DFT results

Calculations on InB$_3$P$_2$Sb$_2$ (C2, no. 5) with revPBE0 yield a V/N of 17.7 Å3/atom.

When unstrained VRh3 (Pm-3m) is measured, the volume is 13.66 Å³/atom (diffraction). With MACE-MPA-0 (machine-learned potential), we obtain for VRh3 (Pm-3m) (+1.5% uniaxial strain along [111]) a V/N of 14.0 Å3/atom.

Calculations on P$_2$Se$_3$ (P-3m1, no. 164) with rev-vdW-DF2 yield a V/N of 21.4 Å3/atom.

With HSE, we obtain for Si5C3 (R3m) (-1% uniaxial strain along [0001]) a V/N of 12.2 Å3/atom.

Experimentally, unstrained SiC (R3m) has a volume of 10.36 Å³/atom (diffraction). With r²SCAN, we obtain for SiC (Imm2, no. 44) (biaxially strained by -1.5% in the (001) plane) a V/N of 11.0 Å3/atom.

Calculations on Ni2PdS4 (Cmmm) (at 12 GPa) with HSE yield a V/N of 13.9 Å3/atom.

With HSEsol, we obtain for TaMoPt$_2$Al$_4$ (Pmmm, no. 47) a V/N of 14.9 Å3/atom.

With GGA-PBEsol, we obtain for Mo$_3$Ag$_2$Cu$_3$ (Amm2, no. 38) a V/N of 14.5 Å3/atom.

Calculations on Nb$_2$Fe (I4/mcm, no. 140) with HSE yield a V/N of 15.3 Å3/atom.

With GGA-PBEsol, we obtain for Ag2HgSnS2Te2 (Fmm2) a V/N of 28.1 Å3/atom.

Measurements on unstrained CdTe (F-43m) find a volume of 34.01 Å³/atom (diffraction). With GGA-PBEsol, we obtain for zinc-blende CdTe (+3% [001] uniaxial strain) a V/N of 34.4 Å3/atom.

Calculations on TlInCl$_3$ (R3, no. 146) with SevenNet-0 (machine-learned potential) yield a V/N of 33.3 Å3/atom.